When rock-salt BiSc is calculated with DFT-PBE, the bulk elastic modulus is 59 GPa.

We ran PET-OMAD-S+D3(BJ) (machine-learned potential) on wurtzite CdTe (P63mc) and found that its bulk elastic modulus is 45 GPa. As measured, CdTe (zincblende, F-43m) has a bulk modulus of 42 GPa.

We ran SevenNet-0 (machine-learned potential) on F6Hg2Sn (P-31m) and found that its bulk elastic modulus is 20 GPa.

When fcc Fe is calculated with MACE-MPA-0 (machine-learned potential) (remark: not the ground state), the bulk elastic modulus is 63 GPa. As measured, Fe (Fm-3m) has a bulk modulus of 127 GPa (fcc, zero-pressure value from linear pressure fit, synchrotron X-ray diffraction).

We ran DFT-r2SCAN on F6Rb2Th (P-62m) and found that its bulk elastic modulus is 47 GPa.

When ClFNa2 (P4/mmm) is calculated with DFT-PBE, the bulk elastic modulus is 29 GPa.

We ran MACE-MPA-0 (machine-learned potential) on Li6NiPb2 (P-62m) and found that its bulk elastic modulus is 28 GPa.

When P4Si3 (P31c) is calculated with PET-MAD-S 1.6 (machine-learned potential), the bulk elastic modulus is 66 GPa.

We ran GFN1-xTB (tight binding) on Si7Sn (P-43m) and found that its bulk elastic modulus is 85 GPa.

We ran PET-MAD-S 1.6+D3(BJ) (machine-learned potential) on GeRu4Si3 (R3) and found that its bulk elastic modulus is 166 GPa.

When C2NTi2V (P-3m1) is calculated with PET-OMAD-S (machine-learned potential), the bulk elastic modulus is 276 GPa.

We ran PET-OMat-S (machine-learned potential) on Ag2HfO6W (C2) and found that its bulk elastic modulus is 59 GPa.

When BeLiP (P4/nmm) is calculated with PET-OMat-S (machine-learned potential), the bulk elastic modulus is 59 GPa.

We ran PET-OMat-S (machine-learned potential) on NiCuAl2 (P4/mmm) and found that its bulk elastic modulus is 137 GPa.

We ran DFT-PBE on O4SiTi (Pnc2) and found that its bulk elastic modulus is 245 GPa.

We ran DFT-PBE on InN and found that its bulk elastic modulus is 112 GPa. Experiment gives InN (P63mc) a bulk modulus of 139 GPa (wurtzite, X-ray).

We ran SevenNet-0 (machine-learned potential) on N4PbSi2 (I-42d) and found that its bulk elastic modulus is 151 GPa.

When Al2BiP (R-3m) is calculated with SevenNet-l3i5 (machine-learned potential), the bulk elastic modulus is 67 GPa.

We ran GFN1-xTB (tight binding) on Cu7Zn (P2/m) and found that its bulk elastic modulus is 52 GPa.

We ran PET-MAD-S 1.6 (machine-learned potential) on BrCl3Cu4 (P3m1) and found that its bulk elastic modulus is 58 GPa.

We ran BLYP on InF3 (Pm-3m) (on the lattice of ScF3) and found that its bulk elastic modulus is 135 GPa.

We ran rigid-ion Morse (force field) on GeO4Zr (I-4m2) (remark: doubtful: it relaxed to a cell whose proportions differ from the given one's by over 8%) and found that its bulk elastic modulus is 217 GPa. Measurements on GeO4Zr (I41/a) find a bulk modulus of 238 GPa (high-pressure angle-dispersive powder X-ray diffraction).

When SbSe3 (P4/mmm) (on the lattice of AgSe3) is calculated with DFT-PBEsol, the bulk elastic modulus is 115 GPa.

We ran DFT-r2SCAN on Hg5S3Se2 (I-4m2) and found that its bulk elastic modulus is 55 GPa.